{"compound": "trigonal AsGaIn2Sb2", "space_group": "P3m1", "system": "(11-20) slab, 4.5 Å film", "method": "HSE06", "ionization energy [eV]": 5.33}
{"compound": "tetragonal In3P2Sb", "space_group": "I-4m2", "system": "(100) slab, 8.6 Å film", "method": "PBEsol", "electron affinity [eV]": 4.02}
{"compound": "TiO2", "space_group": "Pnma", "system": "(001) surface, 18.0 Å film", "method": "Buckingham (force field)", "specific surface energy [J m-2]": 0.74, "expt.": "TiO2 (rutile, P42/mnm): mean surface energy = 2.2 J/m² (calorimetry)"}
{"compound": "monoclinic GeSnTe2", "space_group": "Cm", "system": "(010) slab, 6.4 Å film", "method": "HSE06", "calculated bandgap [eV]": 0.59}
{"compound": "monoclinic SSeSn", "space_group": "P21/m", "system": "2D form, 2 layers", "method": "PET-MAD-S 1.6+D3(BJ) (machine-learned potential)", "cleaving energy [J m-2]": 0.31}
{"compound": "CrB", "space_group": "Cmcm", "system": "(001) surface, 15.9 Å film", "method": "PBEsol", "calculated bandgap [eV]": 0.00, "expt.": "bulk CrB (orthorhombic, Bf type, Cmcm): band gap = 0 eV (metallic, no gap)"}
{"compound": "RuCuAl4", "space_group": "R-3m", "system": "(11-20) surface, 6.2 Å film", "method": "PBE", "specific surface energy [J m-2]": 1.33}
{"compound": "monoclinic Co2PdPtSi4", "space_group": "Pm", "system": "Au(Co) center (next to 2 Co, 2 Pt and 6 Si), 1 in 8", "method": "PET-OMat-S (machine-learned potential)", "substitution energy [eV]": 1.78}
{"compound": "tetragonal dicopper antimonide (Cu2Sb)", "space_group": "P4/nmm", "method": "PBEsol", "remark": "doubtful: it includes the strain energy of another functional's geometry", "ΔH_f [eV/atom]": 0.01, "expt.": "formation enthalpy = -12 kJ/mol (thermochemical compilation)"}
{"compound": "Mo2S3Se", "space_group": "Cm", "system": "sheet, 4 layers", "method": "PBE+D3(BJ)", "cleaving energy [J m-2]": 0.58}
{"compound": "triclinic C2NNbTa5", "space_group": "P1", "method": "PBE", "mean atomic volume [Å^3/atom]": 13.8}
{"compound": "monoclinic F6LaLu", "space_group": "P2/m", "system": "In(La) center, 1 in 4", "method": "r²SCAN", "unit-cell edge length a [Å]": 4.391, "b-axis length [Å]": 3.925, "unit cell dimension c [Å]": 7.091, "average distance from the dopant site to its 8 nearest neighbors [Å]": 2.306, "change in average atomic volume [%]": -3.200}
{"compound": "hexagonal Laves phase zirconium dialuminide", "system": "Vac(Zr)[0] center, 36-atom cell, Al-rich", "method": "PBEsol", "E_form [eV]": 1.51}
{"compound": "CuAu-I-type AsGa2Sb", "method": "PET-OMat-S (machine-learned potential)", "mean atomic volume [Å^3/atom]": 26.9}
{"compound": "hexagonal molybdenum mononitride (MoN)", "space_group": "P63/mmc", "system": "Vac(N)[0] center, 32-atom cell", "method": "r²SCAN", "remark": "doubtful: the average over energy may be far from the value at the Fermi level itself, and can even change the other way", "electronic density of states near the Fermi level (within about 0.4 eV) [states/eV per atom]": 0.401}
{"compound": "tetragonal BaF4Sr", "space_group": "P4/nmm", "system": "(100) slab, 6.3 Å film", "method": "PBE", "electron affinity [eV]": 0.84}
{"compound": "D019 Fe3Ge", "space_group": "P63/mmc", "system": "(0001) surface, 4.2 Å film", "method": "PBEsol", "work function [eV]": 4.83}
{"compound": "WC-type niobium nitride", "system": "(11-20) slab, 4.4 Å film", "method": "PBEsol", "specific surface energy [J m-2]": 3.24}
{"compound": "monoclinic Ge2O12SiSn3", "space_group": "P2", "method": "SevenNet-0 (machine-learned potential)", "highest Γ-point phonon frequency of the simulation cell [cm^-1]": 1016}
{"compound": "VSiC2", "space_group": "P3m1", "method": "r²SCAN", "remark": "doubtful: the average over energy may be far from the value at the Fermi level itself, and can even change the other way", "electronic density of states near the Fermi level (within about 0.4 eV) [states/eV per atom]": 0.384}
{"compound": "BiSb3STeSe4", "space_group": "Cm", "method": "PBE+D3", "remark": "doubtful: the gap is so narrow that the bands may be inverted", "hole eff. mass (directional harmonic avg.) [m_e]": 0.527}
{"compound": "orthorhombic AsCuPPd2", "space_group": "Pmm2", "method": "r²SCAN+rVV10", "calculated bandgap [eV]": 0.00}
{"compound": "orthorhombic CuSSeV", "space_group": "Pmm2", "method": "PET-OMat-S (machine-learned potential)", "isotropic shear modulus μ (Hill approximation) [GPa]": 15.23, "VRH-averaged elastic modulus E [GPa]": 42.66, "isotropic Poisson ratio (VRH)": 0.400}
{"compound": "WPtS3Te", "space_group": "P3m1", "system": "Ta substituting for W, 1 in 4", "method": "PBE", "electronic density of states near the Fermi level (within about 0.4 eV) [states/eV per atom]": 0.543}
{"compound": "orthorhombic Br2Cl3Cs3IRb3", "space_group": "Cmm2", "system": "(010) slab, 8.7 Å film", "method": "r²SCAN", "electron affinity [eV]": 0.75}
{"compound": "monoclinic MgO2Zn", "space_group": "Cm", "system": "(010) slab, 6.5 Å film", "method": "HSE06@PBE", "electron affinity [eV]": 3.23}
{"compound": "Al2Cu", "space_group": "P-3m1", "system": "Ag substituting for Cu, 1 in 9", "method": "PET-OMat-S (machine-learned potential)", "substitution energy [eV]": 0.34}
{"compound": "rhombohedral GaInN2", "space_group": "R3m", "system": "In(i)[0] center, 28-atom cell, from the pure elements", "method": "r²SCAN+D4", "E_form [eV]": 6.42}
{"compound": "TiSiO4", "space_group": "C2", "method": "PBE0", "calculated bandgap [eV]": 5.99}
{"compound": "rhombohedral AlAsInSb", "space_group": "R3m", "system": "(11-20) slab, 6.5 Å film", "method": "PET-OMat-S (machine-learned potential)", "specific surface energy [J m-2]": 0.40}
{"compound": "orthorhombic In2N5Sc2Y", "space_group": "Immm", "system": "(010) slab, 4.7 Å film", "method": "PET-OMAD-S (machine-learned potential)", "specific surface energy [J m-2]": 0.93}
{"compound": "MoP4", "space_group": "C2/c", "method": "PBE", "unit-cell edge length a [Å]": 5.342, "b-axis length [Å]": 11.22, "unit cell dimension c [Å]": 5.860, "density [g/cm³]": 4.444, "mean nearest-neighbour distance [Å]": 2.255, "conventional unit-cell parameter β [°]": 110.7, "expt.": "a = 5.313, b = 11.159, c = 5.834 Å (single crystal, 293 K, single-crystal XRD, on the paper's own axes)"}